Y2Co7B3 (P6/mmm): theory against experiment

Lattice constant c
- calculated, DFT-PBE: 12.73 Å
- experiment: 12.887 Å (298 K)
- experiment: 12.88 Å (298 K)

Net moment
- calculated, DFT-r2SCAN: 0.472 μB/atom
- calculated, DFT-PBE: 0.316 μB/atom
- experiment: 0.11 μB (saturation moment per atom)
- experiment: 0.1767 μB (saturation moment per atom, polycrystal, 4.2 K, magnetisation to 9 T)

Lattice constant a
- calculated, DFT-PBE: 5.026 Å
- experiment: 5.036 Å (298 K)
- experiment: 5.045 Å (298 K)